formula, symmetry, system, functional, remark, result, observed
ZnPb3S2Se2, R3m, -, PBEsol, -, volume per atom 24.3 Å³ per atom, -
AgNCO, R3m, -, PBEsol, -, computed minimum direct band gap 1.707 eV, -
intermetallic TiZnIn, P63/mmc, -, PBEsol, -, min. optical phonon freq. at Γ (imag. as negative) 53.07 cm⁻¹, -
intermetallic SrPd6Bi, Cmmm, -, SevenNet-l3i5 (machine-learned potential), -, min. optical phonon freq. at Γ (imag. as negative) 40.78 cm⁻¹, -
ScGeTe4, Cmc21, at a pressure of 1.5 GPa, r²SCAN+rVV10, -, volume per atom 28.4 Å³ per atom, -
potassium rhodium selenide KRhSe2, R-3m, -, HSE06, -, computed minimum direct band gap 1.896 eV, -
ScLuC3N6, R3, -, HSE06, -, a-axis length 6.134 angstrom; cell length c 14.70 angstrom; density 3.535 g/cm^3; average nearest-neighbor distance ⟨dNN⟩ 1.404 angstrom, -
SiGe3N4O2, P1, "(001) biaxial strain, ε = +1.5%", PBEsol, -, effective mass of electrons 0.37 m₀, -
Al4PtNiIr4Mn2Hf4, I-42m, -, MACE-MPA-0 (machine-learned potential), -, volume per atom 15.4 Å³ per atom, -
ZrMgNa2SeS3, P1, -, PBEsol, -, effective mass of electrons 0.50 m₀, -
Sn5STe4, R3m, -, SevenNet-l3i5 (machine-learned potential), -, min. optical phonon freq. at Γ (imag. as negative) 25.67 cm⁻¹, -
SrMg2Ti2O7, P1, -, SevenNet-0 (machine-learned potential), -, modulus of rigidity (Hill average) 56.17 GPa; VRH Young's modulus 145.5 GPa; max. Γ phonon freq. (computed cell) 815.6 cm⁻¹; energy relative to the Imm2 ordering 27.73 meV/atom; ν_VRH 0.295; longitudinal acoustic velocity (polycrystalline average) 6.856 km s⁻¹, -
Cu2CdPbS3Te, Cm, -, HISS, doubtful, computed bandgap 0.64 eV, -
Ba3SrTi4O10, I4/mmm, -, r²SCAN, -, ΔHf -3.14 eV/atom, -
cesium neptunium silver sulfide CsNpAgS3, Cmcm, "(001) biaxial strain, ε = +3.6%", HSE06, doubtful, computed bandgap 1.94 eV, -
platinum palladium sulfide Pt5PdS12, C2/m, -, HSE06+D3(BJ), -, computed bandgap 1.26 eV, -
magnesium molybdenum oxide Mg2MoO5, C2, -, HSE06, -, ΔHf -2.37 eV/atom, -
intermetallic ZnPt4Ni2Pd2, Imm2, in the MgPt4Ni2Pd2 lattice, HSE06, -, computed bandgap 0.00 eV, -
Hg5S2SeTe2, C2/m, -, MACE-MPA-0 (machine-learned potential), without LO-TO splitting, top zone-centre optical mode 204 cm⁻¹, -
CdIrNiGa, F-43m, -, PBEsol, -, DOS within ~0.2 eV of EF 0.501 states/eV per atom; average band velocity magnitude at EF 5.026 10⁵ m/s; C11 174.4 GPa; C12 193.6 GPa; C44 48.79 GPa, -
intermetallic MnFe6Co, P4/mmm, -, PBEsol, -, ΔHf 0.03 eV/atom, -
La2PdCuO6, R-3, +1% biaxial strain in the (0001) plane, mBEEF, -, volume per atom 12.4 Å³ per atom, -
calcium cadmium molybdenum oxide CaCdMo2O8, I-4, in the SrCaMo2O8 lattice, SCAN, doubtful, directional harmonic mean hole mass ⟨1/mh*⟩⁻¹ 2.496 m₀, -
W, Im-3m, -0.5% uniaxial strain along [110], EAM (force field), -, volume per atom 15.4 Å³ per atom, "unstrained W (Im-3m): volume = 15.85 Å³/atom (298 K, diffraction)"
Mg4Cd2S5Se, P3m1, -, PET-OMat-S (machine-learned potential), -, modulus of rigidity (Hill average) 17.67 GPa; VRH Young's modulus 47.60 GPa; C11 75.96 GPa; C12 43.15 GPa; C13 35.26 GPa; C33 86.41 GPa, -
rubidium magnesium copper telluride RbMgCuTe2, I-4m2, [110] axis strained uniaxially by +1%, OFR2, -, volume per atom 29.0 Å³ per atom, -
magnesium zinc selenide MgZn3Se4, Cm, -, HSE06, -, ⟨d⟩ from the Mg site to its 4 NNs 2.547 angstrom, -
intermetallic Zr5Ni4Al, P4/m, -, MACE-MPA-0 (machine-learned potential), -, min. optical phonon freq. at Γ (imag. as negative) 71.73 cm⁻¹, -
rubidium potassium cadmium telluride RbKCdTe, F-43m, -, r²SCAN, -, directional harmonic mean hole mass ⟨1/mh*⟩⁻¹ 0.469 m₀; modulus of rigidity (Hill average) 8.68 GPa; VRH Young's modulus 21.85 GPa; C11 23.12 GPa; C12 10.98 GPa, -
Zn4S2SeTe, Aem2, -, PET-OMAD-S (machine-learned potential), -, volume per atom 22.0 Å³ per atom, -
ZnTlSbBr6, P312, -, PBEsol, -, C13 13.73 GPa; C33 16.05 GPa; C44 7.71 GPa; ν_VRH 0.345; longitudinal acoustic velocity (polycrystalline average) 2.322 km s⁻¹; aggregate shear-wave velocity VS 1.131 km s⁻¹, -
naphthalene (C10H8), -, at a pressure of 0.5 GPa, PBEsol+D3(BJ), -, computed bandgap 2.92 eV, C10H8 (P21/c) at ambient pressure: band gap = 5.0 eV (lower end of the quoted range of measured gaps)